Q: What does DFT (LDA) give for ZrO2 [P42/nmc] (+3% uniaxial strain along [110])?
A: The electron effective mass is 0.70 electron masses.

Q: What does DFT (PBEsol) give for 3R-InAgO2?
A: The elastic constant C33 is 320.8 GPa, the elastic constant C44 is 11.11 GPa and the Poisson's ratio (Hill average) is 0.383.

Task: estimate the DFT (PBE) result for HgAl2Te4 [I-4].
Answer: hole mass (harmonic mean over directions) 0.256 m_e

Task: estimate the PET-OMAD-S (machine-learned potential) result for SrCaS2 [P4/mmm].
Answer: volume 24.6 Å³ per atom

Task: estimate the hybrid DFT (HSE06) result for rutile MgF2 [P42/mnm] (at 9 GPa).
Answer: calculated smallest direct gap 9.959 eV
In the lab, MgF2 (P42/mnm) at ambient pressure shows a band gap of 12.4 eV (reflectance).

Q: What does DFT (PBEsol) give for GaTi2 [P6_3/mmc]?
A: The density of states within about 0.2 eV of the Fermi level is 1.154 states/eV per atom, the Drude plasma energy (mean over directions) is 3.640 eV, the Drude plasma energy (in the basal plane) is 2.843 eV, the Drude plasma energy (along c) is 4.857 eV, the resistivity times mean free path, ρλ (mean over directions) is 10.07 10⁻¹⁶ Ω m² and the resistivity times mean free path, ρλ (in the basal plane) is 15.15 10⁻¹⁶ Ω m².

Task: estimate the DFT (PBEsol) result for Ta2CuAl5 [P4/mmm].
Answer: lowest optical phonon at the zone centre (negative if imaginary) 38.59 cm⁻¹

Task: estimate the DFT (PBEsol) result for NaCl-type CaS (+2% uniaxial strain along [001]).
Answer: density 2.645 g/cm³, mean distance to the nearest neighbour 2.808 Å, shortest distance from Ca to its first shell of neighbours 2.808 Å, longest distance from Ca to its first shell of neighbours 2.872 Å and mean transverse strain -0.277 %
When unstrained CaS (cubic, Fm-3m) is measured, the density is 2.59 g/cm³ (298 K).

Q: What does DFT (PBEsol) give for Y2C [R-3m] (at 3 GPa) (remark: doubtful)?
A: The resistivity times mean free path, ρλ (along c) is 26.23 10⁻¹⁶ Ω m².

Task: estimate the DFT (PBEsol) result for chalcopyrite LiInTe2 [I-42d].
Answer: bulk modulus 26 GPa

Q: What does DFT (PBEsol) give for Li [Im-3m] (-1.5% biaxial strain in the (111) plane)?
A: The resistivity from phonons at 300 K (in the basal plane) is 11.08 μΩ cm, the resistivity from phonons at 300 K (along c) is 12.02 μΩ cm, the electron-phonon coupling constant λ is 0.499 and the electrons' mean free path at 300 K is 11.26 nm.
Measurements on unstrained Li (Im-3m) find a resistivity of 9.47 μΩ cm (298 K) and a resistivity of 8.55 μΩ cm (DC). Measurements on unstrained Li (phase not stated) find an electron–phonon coupling constant of 0.41 (empirical, from tunnelling, Tc and specific heat).

Q: What does DFT (r2SCAN) give for antiperovskite AlTi3C?
A: The volume is 14.5 Å³ per atom.